LDA run on C49 TiSi2 in Cmcm finished: volume = 13.6 Å^3/atom [experiment: TiSi2 (Fddd): volume 14.14 Å³/atom (diffraction)]
r2SCAN+rVV10 run on Sc5MgAu6 in Immm finished: volume = 18.9 Å^3/atom
HSEsol run on K16YBi7Cl40 in Cm finished: volume = 26.9 Å^3/atom
r2SCAN run on TiPtSi in Pnma finished: volume = 14.8 Å^3/atom
r2SCAN run on Y5Si3N9 in Cmce finished: volume = 12.6 Å^3/atom
r2SCAN+rVV10 run on Bi2MgTiO6 (bismuth magnesium titanate) in R3 finished: volume = 12.4 Å^3/atom
r2SCAN+rVV10 run on La3FeBr3 in P21/m finished: volume = 31.5 Å^3/atom
r2SCAN+rVV10 run on InSbSe in Pnma finished: volume = 31.4 Å^3/atom
r2SCAN run on CsGdSiS4 in P212121 finished: volume = 27.6 Å^3/atom [experiment: volume 27.00 Å³/atom (diffraction)]
r2SCAN run on Ba3CaNb2O9 in P-3m1 finished: volume = 14.8 Å^3/atom
r2SCAN+rVV10 run on K2WO4 (potassium wolframate) in C2/m finished: volume = 17.8 Å^3/atom [experiment: volume 18.36 Å³/atom (diffraction)]
r2SCAN run on SrBiO2(NO3) in Cmcm finished: volume = 15.3 Å^3/atom
r2SCAN run on GaRu2O6 in P321 finished: volume = 10.1 Å^3/atom
r2SCAN+U run on Li2Mn2(PO4)3 in P-1 finished: volume = 11.4 Å^3/atom
r2SCAN run on Al2RuO6 in P42/mnm finished: volume = 9.4 Å^3/atom
r2SCAN run on CaTaO2N in Pmc21 finished: volume = 12.3 Å^3/atom
r2SCAN run on Nb18Ga11Sn in C2 finished: volume = 17.0 Å^3/atom
r2SCAN run on CaSiO3 (monocalcium silicate) in P212121 finished: volume = 12.9 Å^3/atom [experiment: CaSiO3 (P-1): volume 13.23 Å³/atom (diffraction)]
r2SCAN run on Mg16Cr7N24S in Pm finished: volume = 11.6 Å^3/atom
r2SCAN run on Mg2NF in I41/amd finished: volume = 10.9 Å^3/atom [experiment: volume 11.00 Å³/atom (diffraction)]
r2SCAN+rVV10 run on zinc-blende magnesium selenide in F-43m finished: volume = 26.0 Å^3/atom
rev-vdW-DF2 run on Sb8Te9 in R-3m finished: volume = 32.5 Å^3/atom [experiment: volume 31.85 Å³/atom (293 K, diffraction)]
r2SCAN+rVV10 run on zircon-type hafnium orthosilicate finished: volume = 10.7 Å^3/atom [experiment: volume 10.73 Å³/atom (diffraction)]
r2SCAN+rVV10 run on tetradymite-type Bi2Te2Se in R-3m finished: volume = 33.1 Å^3/atom